Computed values

According to a Pourbaix diagram (r2SCAN, with tabulated energies of ions and oxides), Be3F4O [Amm2, no. 38] (pH: 7) has an energy above the Pourbaix hull at pH = 7 and E = 1.23 V of 0.23 eV per atom, a fraction of atoms, not counting oxygen and hydrogen, that pass into solution or the gas phase at pH 7 and a potential of 1.23 V of 57 % and a volume ratio of oxygen-containing solid products to the parent phase at pH 7 and 1.23 V of 0.6. According to a Pourbaix diagram (r2SCAN+U, with tabulated energies of ions and oxides), Fe2MgO4 [R3m, no. 160] (pH: 7) has an energy above the Pourbaix hull at pH = 7 and E = 1.23 V of 0.12 eV per atom, a fraction of atoms, not counting oxygen and hydrogen, that pass into solution or the gas phase at pH 7 and a potential of 1.23 V of 33 % and a volume ratio of oxygen-containing solid products to the parent phase at pH 7 and 1.23 V of 0.7. At the a Pourbaix diagram (r2SCAN, with tabulated energies of ions and oxides) level, CaKO8 [Iba2, no. 45] (pH: 7) shows an energy above the Pourbaix hull at pH = 7 and E = 1.23 V of 0.48 eV per atom, a fraction of atoms, not counting oxygen and hydrogen, that pass into solution or the gas phase at pH 7 and a potential of 1.23 V of 100 % and a volume ratio of oxygen-containing solid products to the parent phase at pH 7 and 1.23 V of 0.0. According to a Pourbaix diagram (r2SCAN+U, with tabulated energies of ions and oxides), LuCoO3 perovskite [Pnma] (pH: 7) has an energy above the Pourbaix hull at pH = 7 and E = 1.23 V of 0.10 eV per atom, a fraction of atoms, not counting oxygen and hydrogen, that pass into solution or the gas phase at pH 7 and a potential of 1.23 V of 50 % and a volume ratio of oxygen-containing solid products to the parent phase at pH 7 and 1.23 V of 0.6. At the a Pourbaix diagram (r2SCAN, with tabulated energies of ions and oxides) level, GeSi2Th6 [I4/mcm, no. 140] (pH: 7) shows an energy above the Pourbaix hull at pH = 7 and E = 1.23 V of 10.11 eV per atom, a fraction of atoms, not counting oxygen and hydrogen, that pass into solution or the gas phase at pH 7 and a potential of 1.23 V of 33 % and a volume ratio of oxygen-containing solid products to the parent phase at pH 7 and 1.23 V of 1.1. At the a Pourbaix diagram (r2SCAN+U, with tabulated energies of ions and oxides) level, double perovskite Ba2NiO6W (pH: 7) shows an energy above the Pourbaix hull at pH = 7 and E = 1.23 V of 0.18 eV per atom, a fraction of atoms, not counting oxygen and hydrogen, that pass into solution or the gas phase at pH 7 and a potential of 1.23 V of 100 % and a volume ratio of oxygen-containing solid products to the parent phase at pH 7 and 1.23 V of 0.0. According to a Pourbaix diagram (r2SCAN, with tabulated energies of ions and oxides), Ca2O12Ti5 [P-1, no. 2] (pH: 7) has an energy above the Pourbaix hull at pH = 7 and E = 1.23 V of 0.13 eV per atom, a fraction of atoms, not counting oxygen and hydrogen, that pass into solution or the gas phase at pH 7 and a potential of 1.23 V of 29 % and a volume ratio of oxygen-containing solid products to the parent phase at pH 7 and 1.23 V of 0.8. At the a Pourbaix diagram (r2SCAN, with tabulated energies of ions and oxides) level, AsNiSc [R3m, no. 160] (pH: 7) shows an energy above the Pourbaix hull at pH = 7 and E = 1.23 V of 4.69 eV per atom, a fraction of atoms, not counting oxygen and hydrogen, that pass into solution or the gas phase at pH 7 and a potential of 1.23 V of 33 % and a volume ratio of oxygen-containing solid products to the parent phase at pH 7 and 1.23 V of 2.1. At the a Pourbaix diagram (r2SCAN+U, with tabulated energies of ions and oxides) level, Fe4O11Sr4 [I4/mmm, no. 139] (pH: 7) shows an energy above the Pourbaix hull at pH = 7 and E = 1.23 V of 0.29 eV per atom, a fraction of atoms, not counting oxygen and hydrogen, that pass into solution or the gas phase at pH 7 and a potential of 1.23 V of 50 % and a volume ratio of oxygen-containing solid products to the parent phase at pH 7 and 1.23 V of 0.4. At the a Pourbaix diagram (r2SCAN, with tabulated energies of ions and oxides) level, CaY2ZrO6 [R3] (pH: 7) shows an energy above the Pourbaix hull at pH = 7 and E = 1.23 V of 0.25 eV per atom, a fraction of atoms, not counting oxygen and hydrogen, that pass into solution or the gas phase at pH 7 and a potential of 1.23 V of 75 % and a volume ratio of oxygen-containing solid products to the parent phase at pH 7 and 1.23 V of 0.3.